In the lab, Y3Al5O12 (Ia-3d) shows a volume of 10.83 Å³/atom (diffraction).
Task: estimate the PBE+D3 result for YAG (Y$_3$Al$_5$O$_{12}$) [Ia-3d, no. 230].
Answer: V/N 10.9 Å³/atom

Experiment gives TaRh3 (Pm-3m) a = 3.86 Å (L1_2).
Q: What does PBE0 give for L12 TaRh$_3$ [Pm-3m, no. 221]?
A: The a-axis length is 3.850 Å.